{"formula": "CaPb2", "sg": "P63/mmc", "case": "-2% biaxial strain in the (0001) plane", "xc": "revPBE", "V/N [Å³ per atom]": 33.6}
{"formula": "ZnPbSTe", "sg": "R3m", "xc": "DFT-LDA", "theoretical band gap [eV]": 0.31}
{"formula": "InScN2", "sg": "P4/mmm", "case": "on the lattice of YScN2", "xc": "DFT (PBEsol)", "avg. NN distance rNN [Å]": 2.337, "mean bond length between the In site and its 6 nearest neighbours [Å]": 2.341}
{"formula": "Ca₂Ge", "sg": "P6₃/mmc", "experiment": "Ca2Ge (P63mc): volume = 31.39 Å³/atom (diffraction)", "xc": "DFT (PBE)", "V/N [Å³ per atom]": 27.0}
{"formula": "AlTi₂Hf₂N₃", "sg": "P6₃/mmc", "case": "(0001) in-plane biaxial strain of -2%", "xc": "r2SCAN meta-GGA", "V/N [Å³ per atom]": 12.2}
{"formula": "La4N2Te3", "sg": "Pnnm", "xc": "SevenNet-l3i5 (machine-learned potential)", "remark": "without LO-TO splitting", "highest optical phonon frequency at Γ [cm^-1]": 467}
{"formula": "Al2NP", "sg": "R3m", "case": "+2% biaxial strain in the (11-20) plane", "xc": "DFT (PBEsol)", "E_strain [meV per atom]": 8.170, "mean in-plane normal stress in the tension-positive convention [GPa]": 4.383}
{"formula": "BiSb₃S₆", "sg": "R3m", "xc": "PBE+D3", "theoretical minimum direct band gap [eV]": 0.296}
{"formula": "GaSe", "case": "two-dimensional crystal, in the GaS lattice", "xc": "HSE06@PBE", "IP [eV]": 6.21}
{"formula": "HgS2", "sg": "Pa-3", "xc": "DFT (PBEsol)", "remark": "without LO-TO splitting", "highest optical phonon frequency at Γ [cm^-1]": 470}
{"formula": "Ti₂LuLaO₆", "sg": "I4̄2m", "xc": "r2SCAN meta-GGA", "V/N [Å³ per atom]": 11.7}
{"formula": "Zn₂SSe", "sg": "P3m1", "xc": "Stillinger-Weber (force field)", "V/N [Å³ per atom]": 21.4}